Computed values

Calculations on NiAlSi2 [P3m1] with r2SCAN+rVV10 yield a ΔE_f of -0.37 eV atom⁻¹.
Calculations on infinite-layer SrFeO2 with r2SCAN yield a maximum local moment m_max of 3.30 μ_B, a magnetisation μ_0M of 0.00 T and an energy gain of the FM state over the most stable alternative spin configuration of -141 meV per magnetic atom. In the lab, it shows an ordered moment of 3.6 μB (for Fe, 10 K, neutron powder diffraction).
Calculations on Ac2PtO2 [I4/mmm] with HSE06 yield a total magnetic moment per atom of 0.00 μB per atom.
Calculations on CsTaTe3 [P63/mmc] with r2SCAN+rVV10 yield a solar absorptivity of a planar surface of 64 %, a plasmonic FOM (−Re ε/Im ε) at 633 nm of 0.00 and a 633 nm reflectivity of 36 %.